| compound | space group | system | method | remark | calculated minimum direct band gap [eV] | experiment |
|---|---|---|---|---|---|---|
| T2-Al2C2Mg | - | - | LDA | - | 2.940 | - |
| w-AlN | - | pressure: 6 GPa | GW (G0W0 from PBE) | - | 5.926 | AlN (hexagonal, P63mc) at ambient pressure: band gap 6.0 eV |
| antifluorite Na2O | - | [001] axis strained uniaxially by -1% | GW (G0W0 from PBE) | - | 3.695 | - |
| ordered Si0.5Sn0.5 | No. 187 | - | r²SCAN | - | 0.392 | - |
| BN | No. 216 | +1% (110) biaxial strain | mBJ | - | 10.02 | BN (hexagonal layered, P63/mmc): smallest direct gap 6.36 eV (film, 300 K, photocurrent excitation spectroscopy) |
| AsMgNa | No. 129 | +1% (001) biaxial strain | HSE06@PBE | - | 1.709 | - |
| AgGaS2 | No. 122 | in the unit cell of AgGaSe2 | GLLB-SC | - | 1.710 | unstrained AgGaS2 (I-42d): band gap 2.6 eV |
| cubic F2Sr | - | -2.4% (001) biaxial strain | HSE06@PBE | - | 9.267 | - |
| BInN2 | No. 115 | -0.5% (001) biaxial strain | B3LYP | - | 2.452 | - |
| LiMgAs | F-43m | - | HSE | - | 2.509 | - |
| CdAs2 | I4122 | at 1.5 GPa | GGA-PBE | - | 0.831 | - |
| zinc blende BP | No. 216 | - | GW (G0W0 from PBE) | - | 4.329 | BP (F-43m): smallest direct gap 4.25 eV (film, photo- and electroreflectance) |
| AlAs3Ga2 | No. 156 | - | LDA | - | 0.765 | - |
| AuF6K | No. 166 | in the unit cell of KAsF6 | HSE06@PBE | - | 4.438 | - |
| smithsonite (ZnCO3) | R-3c | - | HSE06@PBE | - | 6.853 | - |
| ordered AlP0.5Sb0.5 | No. 115 | [001] axis strained uniaxially by -0.75% | HSE | - | 1.221 | - |
| AlBNP | No. 156 | +0.8% (0001) biaxial strain | GGA-PBE | - | 1.272 | - |
| MoN2Ti | No. 44 | -2.4% (001) biaxial strain | HSE | doubtful: the step to a band edge, which was taken from another method's bands, may not hold here | 0.485 | - |
| ordered Ge0.25Si0.75 | No. 156 | +1.6% (0001) biaxial strain | GW (G0W0 from PBE) | - | 0.989 | - |
| Al2BAs3 | I-4m2 | - | HSE06@PBE | - | 1.601 | - |
| Janus SSeSn | - | +1% (0001) biaxial strain | GW (G0W0 from PBE) | - | 1.523 | - |
| cubic Li3Sb | - | uniaxial strain ∥ [111]: +1%, transverse dimensions constant | HSE06@PBE | - | 2.943 | Li3Sb (Fm-3m): smallest direct gap 3.1 eV (film, optical) |
| diamond cubic Si | Fd-3m | at 2 GPa | GW (G0W0 from PBE) | - | 3.202 | Si (Fd-3m) at ambient pressure: smallest direct gap 3.37 eV (298 K) |
| alpha-Li2O | - | - | WC | - | 5.002 | - |